{"formula": "Bi1 Te2 Tl1", "sg": "No. 166", "xc": "HSEsol", "calculated lowest direct bandgap [eV]": 0.57}
{"formula": "orthorhombic ZnSb", "case": "r2SCAN-optimized structure", "xc": "B3LYP", "calculated lowest direct bandgap [eV]": 1.12}
{"formula": "hexagonal perovskite Ba5Ta4O15", "case": "r2SCAN-optimized structure", "xc": "DD-RSH-CAM with spin-orbit coupling", "calculated lowest direct bandgap [eV]": 5.56}
{"formula": "antifluorite Na2O", "xc": "revPBE", "calculated lowest direct bandgap [eV]": 1.85}
{"formula": "bismuthinite (Bi2S3)", "case": "geometry: r2SCAN-rVV10", "xc": "r2SCANh", "calculated lowest direct bandgap [eV]": 2.11, "experimental value": "Bi2S3 (Pnma): smallest direct gap 1.7 eV (electrodeposited film)"}
{"formula": "scheelite-type LiLuF4", "xc": "revPBE", "calculated lowest direct bandgap [eV]": 7.56, "experimental value": "band gap 11.0 eV (scheelite)"}
{"formula": "B2 TlBr", "xc": "PBE0", "calculated lowest direct bandgap [eV]": 3.29, "experimental value": "smallest direct gap 3.05 eV (optical)"}
{"formula": "K2EuGeSe5", "sg": "P21/c", "case": "on the r2SCAN+rVV10 structure", "xc": "r2SCAN0", "calculated lowest direct bandgap [eV]": 2.62, "experimental value": "band gap 1.84 eV (monoclinic)"}
{"formula": "KClO4", "sg": "Pnma", "xc": "PBE0", "calculated lowest direct bandgap [eV]": 8.73, "experimental value": "band gap 6.0 eV (approximate value)"}
{"formula": "zinc-blende GaP", "sg": "No. 216", "case": "r2SCAN-optimized structure", "xc": "HISS", "calculated lowest direct bandgap [eV]": 3.27, "experimental value": "smallest direct gap 2.78 eV (E0 end point of the alloy series)"}
{"formula": "AgPd(IO3)3", "sg": "P-1", "xc": "r²SCAN", "calculated lowest direct bandgap [eV]": 1.93}
{"formula": "Ge1 Na2 S4 Sr1", "sg": "No. 161", "case": "r2SCAN-optimized structure", "xc": "GLLB-SC", "calculated lowest direct bandgap [eV]": 4.84, "experimental value": "band gap 3.8 eV (powder, optical absorption edge)"}
{"formula": "alpha-NbO2", "sg": "No. 88", "xc": "revPBE", "calculated lowest direct bandgap [eV]": 0.63}
{"formula": "NaBaP3O9", "sg": "P212121", "case": "on the r2SCAN structure", "xc": "LC-ωPBE", "calculated lowest direct bandgap [eV]": 13.24}
{"formula": "CsCu2I3", "sg": "Cmcm", "case": "on the r2SCAN+rVV10 structure", "xc": "HSE", "calculated lowest direct bandgap [eV]": 3.24}
{"formula": "Cl3 Hg1 Tl1", "sg": "No. 62", "xc": "r²SCAN", "calculated lowest direct bandgap [eV]": 3.09, "experimental value": "band gap 2.74 eV (single crystal, 292 K, optical absorption edge)"}
{"formula": "C40 CrSi2", "sg": "No. 180", "xc": "vdW-DF3-opt2", "calculated lowest direct bandgap [eV]": 0.53, "experimental value": "smallest direct gap 0.67 eV (optical absorption)"}
{"formula": "AgBiP2S6", "sg": "P-1", "xc": "vdW-DF3-opt2", "calculated lowest direct bandgap [eV]": 1.26, "experimental value": "band gap 1.7 eV (powder, 295 K, diffuse reflectance)"}
{"formula": "monoclinic CrCl3", "xc": "rVV10", "calculated lowest direct bandgap [eV]": 1.92, "experimental value": "optical gap 3.1 eV (monoclinic layered, optical transmission)"}
{"formula": "monoclinic PbCrO4", "case": "r2SCAN-optimized structure", "xc": "LC-ωPBE", "calculated lowest direct bandgap [eV]": 7.79, "experimental value": "band gap 2.3 eV (monazite, monoclinic P21/n, optical absorption)"}
{"formula": "Ba1 O7 P2 Zn1", "sg": "No. 2", "xc": "r2SCANh", "calculated lowest direct bandgap [eV]": 6.26}
{"formula": "rock-salt MgS", "xc": "r2SCAN0", "calculated lowest direct bandgap [eV]": 6.17}
{"formula": "orthorhombic GeSe", "xc": "r2SCANh", "calculated lowest direct bandgap [eV]": 1.53, "experimental value": "smallest direct gap 1.15 eV (single crystal, room-temperature absorption)"}
{"formula": "Sr3Cr2O8", "sg": "R-3m", "xc": "HSE06+D3", "calculated lowest direct bandgap [eV]": 2.35}